DFT results

PBEsol+DMFT predicts that cubic TaCo2 in Fd-3m ((001) plane strained biaxially by -0.75%) has a largest paramagnetic-state d-shell local moment at long times of 0.234 μ_B, a largest instantaneous d-shell magnetic moment of 1.475 μ_B and a mass enhancement m*/m of 1.364.
HSE12 gives tetragonal As2O2Te in I4/mmm a calculated E_gap of 0.00 eV.
DD-PBE0 gives orthorhombic HgAlNO in Pmma a calculated E_gap of 3.64 eV.
PBEsol predicts that hexagonal W2Fe3Sb in P63/mmc has a N(E) within ~0.4 eV of EF of 1.170 states/eV per atom, a spin polarization near EF of -37.57 %, a maximum site-projected spin moment of 1.359 μ_B, a magnetocrystalline anisotropy per atom (positive favours an easy axis over an easy plane) of -0.668 meV/atom, a uniaxial magnetocrystalline anisotropy constant Ku (positive for easy axis) of -7.981 MJ/m³ and a μ_orb of the most magnetic element of 0.078 μ_B.
rSCAN gives Mn2CoIn in F-43m (+2.4% biaxial strain in the (001) plane) (remark: doubtful) a net magnetic moment μ of 0.45 μB/atom. In experiments on unstrained Mn2CoIn (F-43m), the saturation moment per atom is 0.475 μB (polycrystal, 5 K, SQUID).
rVV10 predicts that orthorhombic C13H6F4O4Te in P212121 (remark: without LO-TO splitting) has an ω_max(Γ) of 3166 1/cm.
SOGGA predicts that hexagonal ordered Hf0.5Zr0.5C in P63/mmc has a volume per atom of 12.4 Å³ per atom.
r2SCAN+D3(BJ) gives C3HClS3 in P21/c a formation enthalpy of 0.06 eV per atom.